Relaxed structures from a DFT study of Na on Sc's site in Sc2O3 (Ia-3)

They can include metastable forms and reference structures, such as a clean host or a free molecule. Learned potentials proposed many of the starting structures, and made any amorphous part.

A periodic cell (NaO48Sc31, charge -1, atomic moments summing to 0.8 μB), relaxed in r2SCAN with forces of up to 0.11 eV/Å left:
80
Lattice="0 0 -9.8336 0 9.8336 0 9.8336 0 0" pbc="T T T"
Sc 4.904 0.002 -9.823
Sc 0.008 9.82 -9.827
O 3.63 1.361 -9.018
O 6.31 3.631 -8.901
O 1.389 6.171 -8.907
O 8.408 8.542 -8.904
O 4.033 8.318 -8.611
O 8.896 1.391 -8.548
O 0.937 3.518 -8.543
O 8.535 5.845 -8.451
O 5.859 6.31 -8.546
O 1.218 8.807 -8.521
O 6.22 0.928 -8.444
O 3.625 3.998 -8.447
Sc 4.905 2.439 -7.762
Sc 0.001 7.375 -7.733
Na 2.749 0.002 -7.377
Sc 7.731 0.001 -7.378
Sc 2.105 4.916 -7.378
Sc 7.02 4.917 -7.374
Sc -0.001 2.455 -7.018
Sc 4.905 7.391 -6.989
O 8.537 3.997 -6.305
O 3.625 5.832 -6.306
O 6.221 8.903 -6.316
O 1.219 1.028 -6.236
O 5.859 3.526 -6.207
O 0.937 6.319 -6.21
O 8.897 8.444 -6.209
O 4.042 1.514 -6.139
O 8.402 1.295 -5.859
O 6.31 6.203 -5.852
O 1.391 3.663 -5.847
O 3.637 8.473 -5.732
Sc 0.011 0.021 -4.932
Sc 4.908 0.006 -4.936
Sc 2.43 2.109 -4.924
Sc 7.37 2.812 -4.91
Sc 0.001 4.926 -4.917
Sc 4.908 4.91 -4.915
Sc 2.467 7.028 -4.923
Sc 7.374 7.736 -4.918
O 6.317 1.298 -3.965
O 3.518 3.632 -3.973
O 8.432 6.209 -3.982
O 1.387 8.549 -3.995
O 0.927 1.389 -3.593
O 8.897 3.526 -3.628
O 3.982 6.296 -3.623
O 5.865 8.443 -3.626
O 3.624 0.944 -3.521
O 6.203 3.979 -3.521
O 1.285 5.859 -3.521
O 8.54 8.896 -3.527
Sc 4.913 2.451 -2.808
Sc 9.831 7.384 -2.824
Sc 2.103 0.003 -2.464
Sc 7.024 0 -2.462
Sc 2.805 4.915 -2.462
Sc 7.727 4.917 -2.462
Sc 9.832 2.451 -2.098
Sc 4.912 7.381 -2.115
O 8.541 0.939 -1.394
O 1.284 3.975 -1.399
O 6.203 5.854 -1.398
O 3.622 8.889 -1.402
O 5.865 1.391 -1.295
O 3.981 3.535 -1.296
O 8.896 6.306 -1.294
O 0.928 8.448 -1.329
O 6.315 8.536 -0.952
O 1.388 1.284 -0.928
O 8.431 3.627 -0.942
O 3.518 6.201 -0.948
Sc 7.375 2.1 -0.002
Sc 2.466 2.805 0.001
Sc 0 4.904 -0.002
Sc 4.909 4.921 -0.003
Sc 7.372 7.021 -0.012
Sc 2.427 7.721 -0.001

A periodic cell (NaO48Sc31, charge +1, atomic moments summing to 0.9 μB), relaxed in r2SCAN with forces of up to 0.86 eV/Å left:
80
Lattice="0 0 -9.8336 0 9.8336 0 9.8336 0 0" pbc="T T T"
Sc 4.941 4.91 -9.828
Sc 4.892 9.82 -9.819
O 3.623 1.373 -9.047
O 6.293 3.62 -8.897
O 8.524 8.546 -8.877
O 1.366 6.345 -8.838
O 8.835 1.446 -8.6
O 0.934 3.575 -8.582
O 3.95 8.315 -8.637
O 3.616 4.01 -8.461
O 5.874 6.306 -8.545
O 6.201 0.918 -8.436
O 8.537 5.824 -8.432
O 0.93 9.376 -7.897
Sc 4.875 2.432 -7.731
Sc 9.727 7.255 -7.625
Sc 2.117 4.914 -7.38
Sc 6.98 4.914 -7.378
Na 3.041 9.829 -7.38
Sc 7.715 9.832 -7.378
Sc 9.727 2.576 -7.134
Sc 4.872 7.394 -7.023
O 0.932 0.466 -6.855
O 8.536 4.005 -6.32
O 3.616 5.814 -6.298
O 6.202 8.908 -6.325
O 5.873 3.524 -6.211
O 0.934 6.253 -6.175
O 8.835 8.385 -6.156
O 3.948 1.512 -6.119
O 8.523 1.283 -5.878
O 1.365 3.487 -5.921
O 6.294 6.207 -5.859
O 3.623 8.457 -5.71
Sc 4.894 0.008 -4.94
Sc 7.369 2.8 -4.925
Sc 0.014 4.891 -4.888
Sc 4.941 4.919 -4.928
Sc 2.497 7.016 -4.901
Sc 7.329 7.692 -4.902
Sc 2.563 2.189 -4.838
Sc 9.753 9.739 -4.822
O 6.346 1.287 -3.989
O 3.543 3.65 -3.962
O 8.462 6.193 -3.971
O 1.374 8.526 -3.942
O 0.952 1.366 -3.743
O 8.895 3.511 -3.645
O 4.004 6.285 -3.619
O 5.866 8.455 -3.625
O 3.65 0.969 -3.471
O 6.228 3.972 -3.533
O 1.295 5.838 -3.505
O 8.542 8.863 -3.482
Sc 4.961 2.456 -2.786
Sc 0.016 7.345 -2.772
Sc 2.83 4.913 -2.462
Sc 7.727 4.915 -2.462
Sc 2.132 9.832 -2.464
Sc 6.998 9.831 -2.462
Sc 0.017 2.485 -2.152
Sc 4.961 7.373 -2.138
O 3.649 8.861 -1.456
O 8.542 0.967 -1.442
O 1.293 3.993 -1.418
O 6.227 5.856 -1.39
O 5.866 1.375 -1.298
O 4.004 3.543 -1.304
O 8.897 6.316 -1.278
O 0.954 8.463 -1.18
O 1.373 1.301 -0.984
O 8.463 3.637 -0.953
O 3.542 6.178 -0.963
O 6.347 8.541 -0.932
Sc 9.752 0.093 -0.1
Sc 2.565 7.641 -0.087
Sc 7.33 2.137 -0.022
Sc 2.495 2.811 -0.025
Sc 0.013 4.938 -0.033
Sc 7.371 7.027 0.001

A periodic cell (NaO48Sc31), relaxed in r2SCAN:
80
Lattice="0 0 -9.8336 0 9.8336 0 9.8336 0 0" pbc="T T T"
Sc 2.493 2.836 -9.83
Sc 0.008 4.881 -9.816
Sc 4.957 4.902 -9.829
Sc 7.396 7.059 -9.8
Sc 7.352 2.142 -9.731
Sc 2.63 7.637 -9.626
Na 0.192 0.204 -9.52
O 3.516 1.282 -8.88
O 6.32 3.611 -8.869
O 1.402 6.138 -8.914
O 8.352 8.501 -8.787
O 0.955 3.497 -8.532
O 8.54 5.797 -8.463
O 5.864 6.29 -8.529
O 4.099 8.442 -8.521
O 6.138 0.916 -8.44
O 8.729 1.548 -8.435
O 3.662 3.99 -8.411
O 1.438 8.707 -8.361
Sc 9.819 7.38 -7.752
Sc 4.898 2.449 -7.69
Sc 7.722 0.002 -7.395
Sc 2.107 4.901 -7.357
Sc 7.038 4.901 -7.358
Sc 2.817 9.819 -7.356
Sc 9.81 2.47 -7.002
Sc 4.945 7.351 -6.985
O 1.292 0.934 -6.35
O 8.547 3.995 -6.27
O 3.627 5.851 -6.294
O 6.203 8.89 -6.296
O 3.983 1.386 -6.185
O 5.864 3.504 -6.186
O 0.935 6.301 -6.201
O 8.922 8.435 -6.216
O 6.306 6.173 -5.853
O 8.459 1.284 -5.8
O 1.407 3.637 -5.833
O 3.524 8.536 -5.836
Sc 7.364 7.716 -4.98
Sc 2.47 2.119 -4.933
Sc 7.398 2.797 -4.898
Sc 0.019 4.924 -4.898
Sc 4.918 4.897 -4.909
Sc 2.436 7.023 -4.898
Sc 0.002 9.829 -4.947
Sc 4.912 9.824 -4.911
O 6.309 1.269 -3.972
O 3.54 3.615 -3.961
O 8.424 6.21 -3.962
O 1.375 8.521 -3.911
O 0.958 1.426 -3.703
O 8.437 8.874 -3.69
O 8.923 3.529 -3.618
O 3.974 6.291 -3.617
O 5.814 8.417 -3.626
O 3.643 0.933 -3.503
O 6.225 3.969 -3.51
O 1.278 5.876 -3.496
Sc 9.699 7.426 -2.86
Sc 4.945 2.451 -2.8
Sc 2.078 0.093 -2.47
Sc 2.816 4.918 -2.456
Sc 7.01 9.754 -2.515
Sc 7.749 4.89 -2.444
Sc 0.125 2.471 -2.127
Sc 4.896 7.345 -2.095
O 0.036 9.245 -1.676
O 8.895 0.553 -1.626
O 1.307 4.036 -1.384
O 6.23 5.847 -1.393
O 5.996 1.37 -1.306
O 4.034 3.515 -1.282
O 8.95 6.327 -1.278
O 3.425 8.81 -1.325
O 1.588 1.435 -1.072
O 8.473 3.5 -0.977
O 6.242 8.534 -0.961
O 3.562 6.162 -0.907
Sc 4.911 0.032 -0.013

A periodic cell (NaO48Sc31), relaxed in r2SCAN with forces of up to 0.15 eV/Å left:
80
Lattice="0 0 -9.8336 0 9.8336 0 9.8336 0 0" pbc="T T T"
Sc 4.885 4.937 -9.829
Sc 7.364 7.053 -9.792
Sc 2.447 7.706 -9.81
Sc 4.953 9.813 -9.826
O 3.57 1.261 -8.896
O 6.247 3.651 -8.906
O 1.381 6.056 -8.869
O 0.509 3.084 -8.765
O 9.242 2.046 -8.732
O 8.337 8.513 -8.743
O 6.363 1.001 -8.461
O 8.527 5.817 -8.451
O 5.833 6.297 -8.523
O 4.053 8.444 -8.527
O 3.499 3.923 -8.443
O 1.377 8.709 -8.309
Sc 4.915 2.448 -7.735
Sc 9.818 7.379 -7.706
Sc 7.011 4.912 -7.375
Sc 2.811 9.785 -7.381
Sc 2.183 5 -7.29
Sc 7.64 9.711 -7.299
Sc 4.927 7.376 -7.008
Sc 9.825 2.462 -6.819
O 1.294 0.924 -6.302
O 8.531 4.003 -6.263
O 3.645 5.868 -6.297
O 6.187 8.874 -6.278
O 3.999 1.38 -6.207
O 5.838 3.526 -6.207
O 0.951 6.323 -6.169
O 8.879 8.396 -6.137
O 8.412 1.271 -5.925
O 1.42 3.648 -5.917
O 6.313 6.197 -5.835
O 3.537 8.533 -5.836
Sc 2.476 2.083 -4.919
Sc 7.355 2.817 -4.903
Sc 4.923 4.917 -4.893
Sc 9.82 4.951 -4.886
Sc 2.455 7.043 -4.888
Sc 7.373 7.707 -4.859
Sc 0.008 9.802 -4.9
Sc 4.899 9.827 -4.889
O 6.305 1.293 -3.991
O 3.503 3.63 -3.989
O 8.442 6.206 -3.971
O 1.383 8.545 -4.018
O 0.915 1.402 -3.684
O 8.897 3.53 -3.644
O 3.983 6.315 -3.617
O 5.849 8.438 -3.615
O 3.623 0.93 -3.537
O 6.193 3.975 -3.526
O 1.289 5.85 -3.513
O 8.552 8.901 -3.492
Sc 4.893 2.449 -2.829
Sc 0.03 7.399 -2.783
Sc 7.693 4.945 -2.473
Sc 7.044 0.028 -2.443
Sc 2.803 4.934 -2.443
Sc 2.122 9.794 -2.433
Sc 0.011 2.436 -2.118
Sc 4.922 7.387 -2.089
O 8.461 1.091 -1.478
O 1.297 4.014 -1.353
O 6.18 5.852 -1.377
O 1.095 8.296 -1.352
O 3.678 8.909 -1.362
O 5.802 1.412 -1.297
O 3.99 3.527 -1.305
O 8.861 6.353 -1.286
O 1.519 1.335 -1.105
O 8.395 3.711 -0.993
O 3.52 6.204 -0.927
O 6.341 8.555 -0.939
Sc 7.332 2.197 -0.125
Sc 2.505 2.722 -0.114
Sc 9.768 4.981 -0.081
Na 0.028 9.811 -0.022

A periodic cell (NaO48Sc31, charge +2, atomic moments summing to 1.7 μB), relaxed in r2SCAN with forces of up to 0.13 eV/Å left:
80
Lattice="0 0 -9.8336 0 9.8336 0 9.8336 0 0" pbc="T T T"
Sc 4.889 4.929 -9.822
Sc 7.356 7.052 -9.794
Sc 2.465 7.673 -9.773
Sc 4.958 9.827 -9.812
O 3.554 1.257 -8.895
O 6.254 3.651 -8.905
O 1.387 6.059 -8.874
O 0.512 3.082 -8.768
O 8.328 8.534 -8.752
O 9.252 2.042 -8.749
O 6.35 1.004 -8.461
O 8.531 5.829 -8.45
O 5.835 6.301 -8.525
O 4.037 8.437 -8.527
O 3.503 3.92 -8.448
O 1.36 8.723 -8.309
Sc 4.914 2.456 -7.725
Sc 9.805 7.368 -7.692
Sc 7.017 4.906 -7.361
Sc 2.804 9.797 -7.363
Sc 2.19 4.987 -7.29
Sc 7.632 9.742 -7.295
Sc 4.933 7.365 -7.002
Sc 9.82 2.464 -6.826
O 1.283 0.914 -6.291
O 8.533 3.996 -6.27
O 3.645 5.868 -6.293
O 6.189 8.873 -6.277
O 3.993 1.382 -6.207
O 5.838 3.525 -6.206
O 0.953 6.322 -6.181
O 8.876 8.397 -6.149
O 8.417 1.269 -5.916
O 1.417 3.642 -5.923
O 6.316 6.192 -5.837
O 3.535 8.539 -5.842
Sc 2.491 2.108 -4.93
Sc 7.347 2.808 -4.907
Sc 4.925 4.917 -4.896
Sc 9.825 4.945 -4.901
Sc 2.466 7.044 -4.895
Sc 7.363 7.697 -4.864
Sc 4.909 9.825 -4.892
Sc 9.822 9.805 -4.9
O 6.301 1.286 -3.986
O 3.509 3.634 -3.982
O 8.444 6.202 -3.969
O 1.383 8.547 -3.997
O 0.926 1.42 -3.678
O 8.898 3.528 -3.651
O 3.978 6.314 -3.616
O 5.852 8.436 -3.612
O 3.623 0.933 -3.539
O 6.196 3.973 -3.526
O 1.287 5.853 -3.518
O 8.552 8.893 -3.492
Sc 4.904 2.457 -2.825
Sc 0.016 7.379 -2.799
Sc 7.037 0.027 -2.451
Sc 2.801 4.93 -2.454
Sc 7.682 4.95 -2.483
Sc 2.148 9.793 -2.467
Sc 9.83 2.466 -2.128
Sc 4.931 7.372 -2.101
O 8.467 1.093 -1.485
O 1.294 4.002 -1.353
O 6.186 5.859 -1.376
O 3.664 8.895 -1.371
O 5.807 1.413 -1.289
O 3.985 3.527 -1.297
O 8.873 6.364 -1.276
O 1.108 8.279 -1.335
O 1.526 1.324 -1.128
O 8.39 3.716 -1.002
O 3.524 6.201 -0.926
O 6.329 8.564 -0.928
Sc 7.335 2.205 -0.106
Sc 2.509 2.734 -0.095
Sc 9.766 4.968 -0.07
Na 0.029 9.819 -0.021

A periodic cell (NaO48Sc31, charge +1, atomic moments summing to 0.9 μB), relaxed in r2SCAN with forces of up to 0.11 eV/Å left:
80
Lattice="0 0 -9.8336 0 9.8336 0 9.8336 0 0" pbc="T T T"
Sc 4.885 4.927 -9.824
Sc 7.359 7.05 -9.794
Sc 2.463 7.694 -9.792
Sc 4.958 9.826 -9.82
O 3.569 1.261 -8.891
O 6.253 3.65 -8.905
O 1.387 6.065 -8.876
O 0.511 3.083 -8.762
O 8.331 8.525 -8.75
O 9.249 2.043 -8.742
O 6.355 1.004 -8.462
O 5.834 6.299 -8.524
O 4.043 8.442 -8.527
O 3.5 3.918 -8.447
O 8.531 5.823 -8.449
O 1.364 8.726 -8.31
Sc 4.917 2.453 -7.726
Sc 9.808 7.373 -7.701
Sc 7.015 4.906 -7.368
Sc 2.811 9.801 -7.372
Sc 2.183 4.988 -7.295
Sc 7.639 9.733 -7.301
Sc 4.931 7.367 -7.003
Sc 9.821 2.463 -6.821
O 1.288 0.916 -6.303
O 8.532 3.998 -6.268
O 3.642 5.867 -6.297
O 6.189 8.874 -6.279
O 3.996 1.382 -6.203
O 5.841 3.526 -6.204
O 0.951 6.32 -6.182
O 8.877 8.398 -6.148
O 8.415 1.27 -5.922
O 1.418 3.642 -5.924
O 6.313 6.193 -5.838
O 3.537 8.538 -5.842
Sc 2.48 2.097 -4.918
Sc 7.355 2.811 -4.9
Sc 4.924 4.917 -4.894
Sc 9.822 4.944 -4.891
Sc 2.458 7.043 -4.893
Sc 7.369 7.699 -4.863
Sc -0.001 9.807 -4.899
Sc 4.906 9.828 -4.888
O 6.305 1.288 -3.985
O 3.505 3.634 -3.983
O 8.444 6.204 -3.971
O 1.383 8.544 -4.006
O 0.918 1.407 -3.692
O 8.896 3.53 -3.645
O 3.978 6.314 -3.615
O 5.853 8.435 -3.614
O 3.625 0.932 -3.537
O 6.193 3.974 -3.527
O 1.289 5.853 -3.52
O 8.552 8.897 -3.499
Sc 4.898 2.453 -2.824
Sc 0.019 7.387 -2.792
Sc 7.69 4.945 -2.48
Sc 7.045 0.026 -2.448
Sc 2.795 4.929 -2.446
Sc 2.126 9.809 -2.448
Sc 0.013 2.447 -2.121
Sc 4.925 7.38 -2.096
O 8.468 1.084 -1.476
O 6.18 5.855 -1.376
O 3.671 8.903 -1.366
O 5.81 1.411 -1.292
O 3.985 3.526 -1.298
O 1.293 4.018 -1.345
O 8.863 6.359 -1.281
O 1.101 8.288 -1.341
O 1.515 1.329 -1.112
O 8.394 3.71 -1
O 3.521 6.202 -0.925
O 6.335 8.559 -0.933
Sc 7.342 2.2 -0.113
Sc 2.498 2.721 -0.106
Sc 9.766 4.971 -0.079
Na 0.029 9.816 -0.019

A periodic cell (NaO48Sc31, charge +1, atomic moments summing to 0.8 μB), relaxed in r2SCAN with forces of up to 0.15 eV/Å left:
80
Lattice="0 0 -9.8336 0 9.8336 0 9.8336 0 0" pbc="T T T"
Sc 2.505 2.843 -9.831
Sc 0.005 4.88 -9.803
Sc 4.951 4.913 -9.831
Sc 7.388 7.066 -9.809
Sc 7.316 2.171 -9.725
Sc 2.644 7.624 -9.622
Na 0.31 0.322 -9.422
O 3.503 1.283 -8.891
O 6.306 3.636 -8.87
O 1.4 6.134 -8.92
O 8.384 8.525 -8.83
O 8.709 1.563 -8.454
O 0.956 3.483 -8.545
O 8.536 5.807 -8.47
O 5.862 6.305 -8.537
O 4.105 8.45 -8.518
O 6.133 0.929 -8.437
O 3.654 3.997 -8.42
O 1.448 8.698 -8.378
Sc 9.825 7.382 -7.767
Sc 4.888 2.458 -7.699
Sc 7.724 0.001 -7.413
Sc 2.105 4.903 -7.364
Sc 7.03 4.914 -7.362
Sc 2.821 9.814 -7.364
Sc 9.804 2.467 -7.01
Sc 4.937 7.349 -6.989
O 1.28 0.918 -6.358
O 8.538 3.986 -6.292
O 3.615 5.861 -6.293
O 6.201 8.886 -6.31
O 3.969 1.392 -6.199
O 5.857 3.507 -6.195
O 0.93 6.308 -6.204
O 8.921 8.426 -6.22
O 1.402 3.628 -5.852
O 6.301 6.178 -5.855
O 8.455 1.273 -5.812
O 3.5 8.543 -5.827
Sc 4.91 -0.001 -4.951
Sc 2.462 2.12 -4.951
Sc 7.361 7.721 -4.99
Sc 9.826 9.824 -4.954
Sc 7.392 2.793 -4.917
Sc 0.01 4.902 -4.937
Sc 4.909 4.897 -4.921
Sc 2.433 7.025 -4.901
O 6.303 1.264 -3.993
O 3.531 3.61 -3.97
O 8.41 6.181 -3.987
O 1.344 8.527 -3.806
O 0.951 1.414 -3.695
O 8.438 8.865 -3.651
O 8.923 3.518 -3.634
O 3.963 6.292 -3.626
O 5.789 8.411 -3.649
O 3.66 0.94 -3.514
O 6.221 3.965 -3.524
O 1.263 5.854 -3.519
Sc 9.691 7.317 -2.901
Sc 4.954 2.464 -2.809
Sc 6.929 9.723 -2.558
Sc 2.157 0.122 -2.487
Sc 2.828 4.918 -2.471
Sc 7.731 4.868 -2.455
Sc 0.167 2.546 -2.147
Sc 4.885 7.33 -2.1
O 8.914 0.468 -1.58
O 9.766 9.259 -1.585
O 1.313 4.052 -1.392
O 6.236 5.844 -1.398
O 6.015 1.363 -1.322
O 4.036 3.512 -1.288
O 8.957 6.329 -1.287
O 3.431 8.814 -1.322
O 1.569 1.43 -1.088
O 8.487 3.484 -0.993
O 6.234 8.531 -0.98
O 3.559 6.16 -0.92
Sc 4.913 0.032 -0.006

A periodic cell (NaO96Sc63, charge +1, atomic moments summing to 0.9 μB), relaxed in r2SCAN with forces of up to 0.11 eV/Å left:
160
Lattice="-9.8336 -9.8336 0 -9.8336 0 -9.8336 0 -9.8336 -9.8336" pbc="T T T"
O -11.352 -11.162 -18.593
O -13.815 -13.353 -18.363
O -16.021 -15.675 -18.254
Sc -12.644 -14.753 -17.202
Sc -11.977 -9.792 -17.217
Sc -9.877 -7.376 -16.874
Sc -14.757 -12.288 -16.845
O -8.55 -8.969 -16.237
O -15.693 -18.288 -16.073
O -16.046 -13.802 -16.121
O -13.479 -10.765 -16.122
O -13.813 -16.149 -16.039
O -10.75 -11.231 -16.029
O -18.272 -16.058 -15.69
O -13.354 -13.464 -15.684
O -11.207 -8.546 -15.626
Sc -14.745 -14.755 -14.752
Sc -9.84 -14.727 -14.762
Sc -12.279 -11.934 -14.76
Sc -14.733 -9.828 -14.753
Sc -9.834 -9.848 -14.758
Sc -7.386 -7.741 -14.76
Sc -9.818 -4.959 -14.758
Sc -12.295 -16.855 -14.733
Sc -17.205 -12.645 -14.714
O -13.383 -18.382 -13.838
O -16.152 -16.061 -13.838
O -11.223 -13.448 -13.813
O -8.431 -11.128 -13.802
O -13.36 -8.539 -13.796
O -10.768 -16.117 -13.476
O -15.692 -13.377 -13.461
O -13.803 -11.226 -13.462
O -8.89 -8.434 -13.484
O -8.545 -13.819 -13.356
O -11.115 -10.767 -13.353
O -6.217 -8.911 -13.384
O -10.773 -6.309 -13.446
O -13.465 -15.691 -13.349
O -18.39 -13.842 -13.347
Sc -14.762 -17.229 -12.659
Sc -9.831 -12.288 -12.636
Sc -16.852 -14.803 -12.312
Sc -11.934 -14.732 -12.292
Sc -12.624 -9.829 -12.296
Sc -7.726 -9.841 -12.291
Sc -2.837 -9.81 -12.285
Sc -11.953 -4.938 -12.266
Sc -9.881 -17.186 -11.973
Sc -14.699 -12.319 -11.976
Sc -4.921 -12.285 -11.936
Sc -9.827 -7.383 -11.944
O -11.247 -18.543 -11.401
O -8.541 -15.682 -11.225
O -13.442 -13.811 -11.224
O -16.03 -10.852 -11.203
O -6.222 -10.785 -11.226
O -11.121 -8.883 -11.217
O -8.542 -5.86 -11.223
O -10.765 -13.335 -11.109
O -8.902 -11.224 -11.112
O -4.065 -8.463 -11.131
O -13.802 -8.432 -11.112
O -5.865 -6.344 -11.133
O -10.713 -3.463 -11.097
O -11.24 -15.979 -10.764
O -16.086 -13.541 -10.811
O -6.311 -13.461 -10.766
O -13.343 -11.12 -10.776
O -3.536 -11.117 -10.775
O -8.445 -8.55 -10.781
O -11.218 -6.188 -10.759
O -18.559 -11.062 -10.224
Sc -2.506 -7.692 -9.87
Sc -4.878 -4.982 -9.852
Sc -7.357 -16.818 -9.817
Sc -9.845 -14.751 -9.82
Sc -4.907 -14.727 -9.828
Sc -12.285 -12.642 -9.818
Sc -7.386 -11.946 -9.823
Sc -14.701 -9.817 -9.846
Sc -9.833 -9.836 -9.826
Sc -4.942 -9.837 -9.826
Na -0.256 -9.562 -9.805
Sc -12.272 -7.72 -9.817
Sc -7.377 -7.04 -9.828
Sc -9.808 -4.932 -9.824
Sc -12.306 -2.766 -9.805
Sc -16.903 -12.133 -9.711
O -8.445 -13.459 -8.87
O -11.233 -11.12 -8.868
O -6.353 -8.554 -8.87
O -16.138 -8.543 -8.92
O -13.349 -6.2 -8.895
O -3.545 -6.209 -8.884
O -8.406 -3.637 -8.863
O -8.565 -0.961 -8.793
O -8.881 -16.143 -8.543
O -13.839 -13.37 -8.546
O -15.611 -11.195 -8.491
O -5.881 -11.238 -8.52
O -10.77 -8.439 -8.523
O -8.896 -6.317 -8.535
O -6.209 -5.853 -8.45
O -11.13 -13.808 -8.424
O -8.56 -10.771 -8.429
O -13.455 -8.894 -8.432
O -3.706 -8.909 -8.442
O -1.175 -8.23 -8.44
O -11.112 -4.005 -8.443
Sc -9.928 -2.479 -7.759
Sc -9.834 -12.292 -7.703
Sc -14.726 -7.351 -7.736
Sc -4.937 -7.389 -7.714
Sc -7.724 -14.744 -7.364
Sc -16.786 -9.776 -7.368
Sc -11.924 -9.83 -7.354
Sc -7.043 -9.841 -7.359
Sc -7.721 -4.934 -7.355
Sc -2.811 -4.936 -7.372
Sc -9.831 -7.382 -7.004
Sc -4.88 -2.478 -6.984
O -13.445 -10.776 -6.298
O -8.552 -8.916 -6.271
O -11.125 -5.863 -6.31
O -1.292 -5.842 -6.289
O -6.197 -3.98 -6.306
O -8.893 -13.352 -6.172
O -10.749 -11.219 -6.166
O -5.864 -8.442 -6.185
O -3.979 -6.319 -6.195
O -8.902 -3.508 -6.219
O -6.318 -1.288 -5.873
O -6.342 -11.113 -5.803
O -11.21 -8.551 -5.812
O -8.44 -6.208 -5.843
O -3.507 -3.637 -5.843
Sc -12.303 -11.931 -4.914
Sc -9.836 -9.823 -4.861
Sc -7.37 -7.711 -4.916
Sc -2.45 -7.029 -4.907
Sc -4.916 -4.923 -4.909
Sc -7.382 -2.808 -4.917
Sc -4.92 -0.018 -4.904
O -6.296 -6.207 -3.969
O -1.395 -3.643 -3.97
O -8.439 -11.148 -3.72
O -8.866 -8.429 -3.627
O -5.856 -3.523 -3.628
O -3.996 -1.407 -3.643
O -11.129 -10.806 -3.493
O -6.181 -8.884 -3.496
O -3.618 -5.846 -3.509
Sc -9.929 -12.392 -2.872
Sc -4.897 -7.349 -2.793
Sc -7.015 -4.909 -2.459
Sc -7.612 -9.754 -2.435
O -3.614 -3.971 -1.387
O -5.839 -6.292 -1.278
O -8.345 -8.46 -1.045
